When Ca2PbBr6 (C2/m, no. 12) is calculated with r2SCAN+D3(BJ), the volume per atom is 33.5 Å³ per atom. When Ba4CuZn (P4/mmm, no. 123) is calculated with PET-OMat-S (machine-learned potential), the volume per atom is 41.9 Å³ per atom. When DyVO4 (I4_1/amd, no. 141) is calculated with DFT (PBEsol), the volume per atom is 13.2 Å³ per atom. Experimentally, it has a volume of 13.34 Å³/atom (diffraction). When YSc3Sb4 (Cmmm, no. 65) is calculated with DFT (r2SCAN), the volume per atom is 26.7 Å³ per atom. We ran DFT (r2SCAN) on CoPd2PtNi8B4 (Cm, no. 8) and found that its volume per atom is 10.1 Å³ per atom. We ran hybrid DFT (HSE06) on ordered Rb0.5K0.5N3 (I422, no. 97) and found that its volume per atom is 18.2 Å³ per atom. We ran DFT (PBEsol) on Ta2Cu3Ga (P2/m) (remark: doubtful: it relaxed to a cell whose proportions differ from the given one's by over 8%) and found that its volume per atom is 14.2 Å³ per atom. When AgZnIn (P3m1, no. 156) is calculated with hybrid DFT (HSE06), the volume per atom is 19.6 Å³ per atom. We ran PET-MAD-S 1.6 (machine-learned potential) on Hf4ZrBN4 (I4/m, no. 87) and found that its volume per atom is 12.2 Å³ per atom. When ordered Ti0.5Zr0.5S2 (C2/c, no. 15) is calculated with MACE-MPA-0+D3(BJ) (machine-learned potential), the volume per atom is 20.8 Å³ per atom. When Y4AgAl3 (P4/mmm) is calculated with PET-MAD-S 1.6 (machine-learned potential), the volume per atom is 23.6 Å³ per atom. We ran DFT (PBEsol) on V5W3Sn (Imm2, no. 44) and found that its volume per atom is 14.7 Å³ per atom.